Simulation summary

| formula | symmetry | case | method | remark | result | experimental value |
|---|---|---|---|---|---|---|
| Mn2ZrTiO6 | R3 | - | DFT (LDA) | not the ground state; doubtful: it includes the strain energy of another functional's geometry | E$_{form}$ -2.73 eV atom⁻¹ | - |
| GeSi2N4 | Pm | - | PBE0@PBE | - | computed band-gap energy 5.97 eV | - |
| orthorhombic La$_{2}$FeO$_{4}$ | Fmmm, No. 69 | - | DFT-PBEsol | not the ground state | electronic density of states near the Fermi level (within about 0.4 eV) 0.516 states/eV per atom; maximum atom-resolved spin moment 3.228 μB | - |
| cubic TiO$_{2}$ | Fd$\bar{3}$m, No. 227 | - | DFT-PBEsol | - | V/N 24.2 Å³ per atom | TiO2 (P42/mnm): volume = 10.39 Å³/atom (diffraction) |
| tetragonal FePdCo$_{2}$ | I4/mmm, No. 139 | - | DFT (LDA) | - | electronic density of states near the Fermi level (within about 0.2 eV) 1.067 states/eV per atom; average v$_{F}$ 2.991 10⁵ m/s; spin polarization near the Fermi level -69.45 %; maximum atom-resolved spin moment 2.669 μB | - |
| trigonal Li$_{2}$PtC$_{2}$ | P$\bar{3}$m1, No. 164 | - | RPBE | - | electronic density of states near the Fermi level (within about 0.2 eV) 0.017 states/eV per atom | - |
| rhombohedral Ga$_{2}$Al$_{3}$As$_{4}$Sb | R3m, No. 160 | +2.4% biaxial strain parallel to (10$\bar{1}$0) | DFT-PBE | - | V/N 25.8 Å³ per atom | - |
| rhombohedral AuRuC$_{2}$O$_{6}$ | R$\bar{3}$, No. 148 | - | MACE-MPA-0 (machine-learned potential) | doubtful: it relaxed to a cell whose proportions differ from the given one's by over 8% | lowest zone-centre optic mode frequency (negative when imaginary) 31.17 cm^-1 | - |
| tetragonal Ruddlesden-Popper Sr$_{3}$Hf$_{2}$O$_{7}$ | - | uniaxial strain ∥ [110]: +1% | DFT-PBEsol | - | direction-averaged hole mass m$_{h}$ (harmonic mean) 1.354 m_0; E$_{strain}$ 0.828 meV/atom; σ (uniaxial, tension positive) 1.951 GPa | - |
| AlB2-type TiB$_{2}$ | - | - | SevenNet-0 (machine-learned potential) | - | E$_{form}$ -1.10 eV atom⁻¹ | formation enthalpy = -323.84 kJ/mol, or -1.1188 eV/atom (AlB2 type, 298 K) |
| TiSe2O6 | P21/c | +3% biaxial strain in the (100) plane | HSE03 | - | computed lowest direct band-gap energy E$_{dir}$ 3.864 eV | - |
| trigonal Y$_{2}$Bi$_{2}$AsCl | P3m1, No. 156 | same cell size and shape as Y$_{2}$Bi$_{2}$PCl | r2SCAN+D3(BJ) | - | electronic density of states near the Fermi level (within about 0.4 eV) 0.637 states/eV per atom | - |